Computed values

Compound, Symmetry, Case, Functional, Remark, Result, measured
Cs3KCl2I2, I4/mmm, -, r²SCAN, doubtful, hole effective mass m_h* harmonically averaged over directions 1.218 m₀, -
Mn2CoNi(110) surface, P4/mmm, slab thickness = 4.0 Å, GGA-PBEsol, -, average nearest-neighbor distance ⟨d_NN⟩ 2.372 angstrom; distance between the top and bottom atomic planes of the slab 2.100 angstrom; minimum interatomic distance 2.363 angstrom, -
W2MoSi6(100) surface, C2/m, slab thickness = 11.8 Å, DFT-LDA, -, work function φ 4.85 eV, -
VCoSi(010) surface, Pnma, slab thickness = 5.3 Å, r²SCAN, -, N(E) within ~0.2 eV of E_F 1.288 states/eV per atom, -
HgZnTe2, P3m1, "neutral O(i), supercell size: 36 atoms", GGA-PBE, -, largest atomic shift in the host crystal 0.493 angstrom, -
α-Pt2Si, -, -, SevenNet-l3i5 (machine-learned potential), doubtful, volume 15.8 Å³/atom, volume = 15.49 Å³/atom (diffraction)
Ni4FeRu3, R-3m, -, SevenNet-l3i5 (machine-learned potential), -, formation energy from the elements 0.13 eV atom⁻¹, -
orthorhombic NiGe, Pnma, "(100) surface, 5.3 Å film", GGA-PBE, doubtful, N(E) within ~0.2 eV of E_F 0.656 states/eV per atom, -
Nb2CAs MAX phase, P63/mmc, "P substituting for As, 1 in 8", r²SCAN, -, N(E) within ~0.4 eV of E_F 0.337 states/eV per atom, -
lonsdaleite (C), P6_3/mmc, "(0001) facet, H-passivated thin film, t = 6.2 Å", LAK, -, calculated E_g 3.03 eV, "C (diamond, Fd-3m): band gap = 5.47 eV (undoped)"
BiSbSeTe2, -, "Zn(Sb) in a sheet, with 25% zinc", HSE, doubtful, work function φ 5.62 eV, -
Cd2TeS, P-4m2, -, PBEsol+D3(BJ), -, volume 28.7 Å³/atom, -